First-principles data

| compound | space group | system | method | remark | result | observed |
|---|---|---|---|---|---|---|
| AuInSe2 | I-42m | - | r2SCAN+rVV10 | - | rms displacement along one axis at 0 K (Au) 0.042 Å; rms displacement along one axis at 0 K (In) 0.046 Å; rms displacement along one axis at 0 K (Se) 0.047 Å | - |
| Mo2Ga2C | P63/mmc | Mo 3d photoelectron line, reference: molybdenum, in space group 229 | r2SCAN meta-GGA | - | binding energy from the Fermi level 227.77 eV; binding energy shift -0.13 eV; initial state part of the shift 0.09 eV; screening part of the shift -0.23 eV | - |
| Mg2AgAu4Zn | P4/mmm | - | r2SCAN meta-GGA | - | superconducting temperature at other mu star (0.10) 0.24 K; superconducting temperature at other mu star (0.16) 0.00 K | - |
| LaMnOTe2 | C2/m | - | r2SCAN meta-GGA | - | highest phonon frequency 428 cm-1; mean phonon frequency 156 cm-1; Debye temperature of the mean phonon frequency 300 K; widest phonon gap 51 cm-1; zero point energy 29.1 meV/atom; isochoric specific heat at 298 K 0.252 J/(g K) | - |
| LaRhAl4Si2 | P4/mmm | - | r2SCAN meta-GGA | - | superconducting temperature at other mu star (0.10) 1.5 K; superconducting temperature at other mu star (0.16) 0.32 K | - |
| AcOBr | P4/nmm | electrons | HSE06 + spin-orbit coupling | - | highest power factor over relaxation time (300 K) 3.1 ×10¹⁰ W/(m K² s); highest power factor over relaxation time (600 K) 9.8 ×10¹⁰ W/(m K² s); highest power factor over relaxation time (900 K) 21 ×10¹⁰ W/(m K² s) | - |
| orthorhombic SrNbO3 | - | calculated at 600 K | r2SCAN meta-GGA | - | median free path (heat carriers) 1.8 nm; median speed (heat carriers) 3.0 km/s; median lifetime (heat carriers) 0.62 ps | - |
| Cs2PdI6 | Fm-3m | p-type carriers | r2SCAN + spin-orbit coupling | The undoped crystal's own electrons and holes change the coefficient by 10 μV/K or more up to 10²⁰ per cm³ at 300 K, up to 10²⁰ at 600 K and up to 10²¹ at 900 K, and the second set's often at heavier doping and lower temperature too. Those values, of which some even have their sign reversed, hang on the gap, and on giving electrons and holes the same relaxation time. r2SCAN usually makes a gap too narrow. HSE06 gives these bands a gap of 0.40 eV | Seebeck coefficient at 600 K (doping 1e+18 per cm³) -68 μV/K; Seebeck coefficient at 600 K (doping 1e+19 per cm³) -60 μV/K; Seebeck coefficient at 600 K (doping 1e+20 per cm³) 35 μV/K; Seebeck coefficient at 600 K (doping 1e+21 per cm³) 149 μV/K | - |
| Mn3Ge | Pmmn | - | r2SCAN meta-GGA | without LO-TO splitting | top optical phonon 259 cm⁻¹ | - |
| LiLa4NiO8 | Cmmm | - | r2SCAN+U | - | rms displacement along one axis at 0 K (Li) 0.088 Å; rms displacement along one axis at 0 K (La) 0.033 Å; rms displacement along one axis at 0 K (Ni) 0.036 Å; rms displacement along one axis at 0 K (O) 0.062 Å | - |
| Ba3AlAs3 | Cmce | - | r2SCAN+rVV10 and r2SCAN | - | electron Frohlich coupling 1.51; electron polaron binding 31 meV; electron polaron mass 0.90 m_e; mean longitudinal polar phonon 20 meV | - |
| β-SnS | Cmcm | - | r2SCAN and r2SCAN+rVV10 | has imaginary modes | electronic permittivity 16.6; refractive index 4.07; birefringence 1.029; reflectance below the gap 0.367; electronic polarisability 9.55 Å³ per formula unit; highest polar longitudinal frequency 295 cm-1 | SnS (Pnma): electronic permittivity 14 (single crystal, along c, 300 K, oscillator fit to polarised far-infrared reflectivity); SnS (orthorhombic): refractive index 3.6 (single crystal, infrared, extrapolated to zero wavelength, excluding lattice and free-carrier parts, infrared reflection) |
| InAl2Sb3 | Cc | calculated at 600 K | r2SCAN+rVV10 | - | lattice thermal conductivity (a) 7.1 W/(m K); lattice thermal conductivity (b) 6.5 W/(m K); lattice thermal conductivity (c) 6.6 W/(m K) | - |
| Ti4ON3 | Pm-3m | - | r2SCAN meta-GGA | - | plasma energy 7.7 eV; root mean square Fermi speed 0.67 ×10⁶ m/s; states of both spins at Fermi level 0.47 per eV per atom; electron phonon coupling lambda 1.19; transport electron phonon coupling 1.66; phonon energy below which half of the transport coupling lies 21 meV | - |
| Tl4CdV5O15Cl | P4 | - | r2SCAN meta-GGA | - | largest shear thickness coupling k2 5.4 %; largest clamped film e31f 0.33 C/m²; largest harvesting figure 0.97 GPa | - |
| W3MoTe6Se2 | P-6m2 | at 600 K | r2SCAN+rVV10 | - | frequency below which heat is carried in 100 nm grains (50%) 64 cm-1; frequency below which heat is carried in 100 nm grains (90%) 102 cm-1 | - |
| ordered Sr0.5Ca0.5P | P-62m | calculated at 300 K | r2SCAN+rVV10 | - | median free path (heat carriers) 40 nm; median speed (heat carriers) 3.0 km/s; median lifetime (heat carriers) 12 ps | - |
| Zn2Sn2SbAs3 | C2 | - | r2SCAN+rVV10 | may be too low, without LO-TO splitting | highest phonon frequency 238 cm-1 | - |
| ordered InSb0.5As0.5 | P-4m2 | calculated at 600 K | r2SCAN+rVV10 | - | frequency below which heat is carried (50%) 30 cm-1; frequency below which heat is carried (90%) 78 cm-1 | - |
| Sc4HfN4 | R-3m | - | PBEsol + spin-orbit coupling | - | superconducting temperature at other mu star (0.10) 0.57 K; superconducting temperature at other mu star (0.16) 0.00 K | - |
| LaAg2InF8 | P2/m | - | HSE06 hybrid DFT | - | electronic permittivity 2.53; refractive index 1.59; birefringence 0.009; reflectance below the gap 0.052; electronic polarisability 14.1 Å³ per formula unit | - |
| BaSrZnAs2 | Cmc21 | - | HSE06 + spin-orbit coupling | - | undoped conductivity over relaxation time (a, 600 K) 0.00018 ×10¹⁸ per Ω m s; undoped conductivity over relaxation time (a, 900 K) 0.012 ×10¹⁸ per Ω m s; undoped conductivity over relaxation time (b, 600 K) 4.8e-05 ×10¹⁸ per Ω m s; undoped conductivity over relaxation time (b, 900 K) 0.0027 ×10¹⁸ per Ω m s; undoped conductivity over relaxation time (c, 600 K) 8.7e-05 ×10¹⁸ per Ω m s; undoped conductivity over relaxation time (c, 900 K) 0.0060 ×10¹⁸ per Ω m s | - |
| La2O2(O2) | Amm2 | - | r2SCAN meta-GGA | signs depend on the cell's orientation | piezoelectric strain coefficient (d15) 8.6 pC/N; piezoelectric strain coefficient (d24) 17.8 pC/N; piezoelectric strain coefficient (d31) 1.7 pC/N; piezoelectric strain coefficient (d32) 1.7 pC/N; piezoelectric strain coefficient (d33) 2.3 pC/N | - |
| Al7Te10 | R32 | - | r2SCAN and r2SCAN+rVV10 | signs depend on the cell's orientation | Pockels coefficient (r11) -0.76 pm/V; Pockels coefficient (r41) -0.29 pm/V | - |